Simulation summary

TiO2 (space group P3221) by HSE06 → calculated lowest direct bandgap 5.040 eV [observed: TiO2 (anatase, I41/amd): smallest direct gap = 3.98 eV (experiment quoted from earlier work)]
GaIn6P7 (space group No. 160) by PBE+D4 → calculated lowest direct bandgap 0.505 eV
rock-salt CsBr (space group Fm-3m), at 2 GPa by GW (G₀W₀@PBE) → calculated lowest direct bandgap 7.127 eV [observed: CsBr (CsCl type, Pm-3m) at ambient pressure: band gap = 7.3 eV (mostly low-temperature values)]
14H-carborundum, +1.5% biaxial strain in the (10-10) plane by GLLB-SC → calculated lowest direct bandgap 4.060 eV [observed: unstrained SiC (cubic, F-43m): smallest direct gap = 6.0 eV (300 K)]
InGaSe2, sheet, -1.6% uniaxial strain in its plane, at right angles to a shortest lattice vector by HSE06+D3(BJ) → calculated lowest direct bandgap 2.432 eV
ordered Hf0.5Zr0.5Se2 (space group No. 119) by HSE06 (remark: doubtful: the step to a band edge, which was taken from another method's bands, may not hold here) → calculated lowest direct bandgap 0.647 eV
ordered GeS0.5Te0.5 (space group No. 160), +1% biaxial strain in the (10-10) plane by PBEsol → calculated lowest direct bandgap 0.267 eV
SnSi5 (space group No. 156), +2.4% biaxial strain in the (0001) plane, other dimensions held by TPSS → calculated lowest direct bandgap 0.326 eV
ordered Cd0.25Zn0.75O (space group No. 215) by TPSS → calculated lowest direct bandgap 0.335 eV [observed: Cd0.25Zn0.75O (alloy, P63mc): band gap = 2.46 eV (film, near-band-edge luminescence)]
Cr2F5 (space group C2/c), spins alternating (001) planes by HSE03 → calculated lowest direct bandgap 2.486 eV, largest local magnetic moment (spin contribution) 3.750 μ_B [observed: Cr2F5 (C2/c): ordered moment = 2.66 μB (for Cr, 2 K, neutron powder diffraction)]
Y2InN3 (space group No. 164), +2% uniaxial strain along [0001] by HSE06@PBE → calculated lowest direct bandgap 1.864 eV
Ta3NbO10 (space group Pm) by PBE → calculated lowest direct bandgap 2.568 eV
ordered ZnS0.5Se0.5 (space group No. 8), -1% biaxial strain in the (100) plane by HSE06@PBE → calculated lowest direct bandgap 2.788 eV
SrAl2TiO6 (space group No. 155) by HSEsol → calculated lowest direct bandgap 3.186 eV
Ga2Al4As3Sb3 (space group No. 8), +6.75% shear strain between [100] and [010] by LDA → calculated lowest direct bandgap 0.275 eV
InAlO3 (space group No. 161) by GW (G₀W₀@PBE) → calculated lowest direct bandgap 4.105 eV
cubic strontium hafnium oxide (space group No. 221), +1.6% uniaxial strain along [110] by optB88-vdW → calculated lowest direct bandgap 4.161 eV [observed: SrHfO3 (Pnma): band gap = 6.1 eV (film, spectroscopic ellipsometry)]
MgCdSnGeO6 (space group No. 146), -1.5% biaxial strain in the (0001) plane by vdW-DF-cx → calculated lowest direct bandgap 1.363 eV
ordered Mg0.75Zn0.25O (space group No. 123), -2.4% uniaxial strain along [001] by HSE06@PBE → calculated lowest direct bandgap 5.095 eV
Ba3SrTa2O9 (space group No. 194) by AM05 → calculated lowest direct bandgap 3.813 eV
CsKGe2Br6 (space group No. 6) by r2SCAN → calculated lowest direct bandgap 3.563 eV
silver monochloride (space group No. 216), +1% uniaxial strain along [110] by HSE06@PBE → calculated lowest direct bandgap 2.722 eV [observed: unstrained AgCl (phase not stated): smallest direct gap = 5.46 eV (4.2 K, exciton peak plus binding energy, optical absorption)]
BiFe2AlO6 (space group R3), +3.6% shear strain between [1-100] and [0001] by PBE → calculated lowest direct bandgap 0.627 eV
Zr3Ge3N8 (space group No. 5), +1% biaxial strain in the (100) plane, other dimensions held by LDA → calculated lowest direct bandgap 1.535 eV
Sr2HfGeO6 (space group No. 225), on the lattice of Sr2HfSnO6 by revTPSS → calculated lowest direct bandgap 3.419 eV
HfPtSi (space group No. 216), +2% uniaxial strain along [001] by HSE06@PBE → calculated lowest direct bandgap 2.627 eV
tetragonal lead titanium oxide, at 8 GPa by PBE0 → calculated lowest direct bandgap 3.727 eV
ordered Ge0.5Si0.5O2 (space group No. 216), on the lattice of ZrSiO4 by HSE06 → calculated lowest direct bandgap 3.276 eV
MgCdZn2O4 (space group No. 6) by PBE → calculated lowest direct bandgap 0.864 eV
ZnSnS2 (space group No. 187) by HSE06@PBE → calculated lowest direct bandgap 1.342 eV
cesium cadmium tribromide (space group No. 194), -1% uniaxial strain along [11-20] by PBE → calculated lowest direct bandgap 2.885 eV [observed: unstrained CsCdBr3 (P63/mmc): optical gap = 4.1 eV (experimental value quoted from earlier work)]
KHfAsCl2 (space group No. 187) by GW (G₀W₀@PBE) → calculated lowest direct bandgap 2.004 eV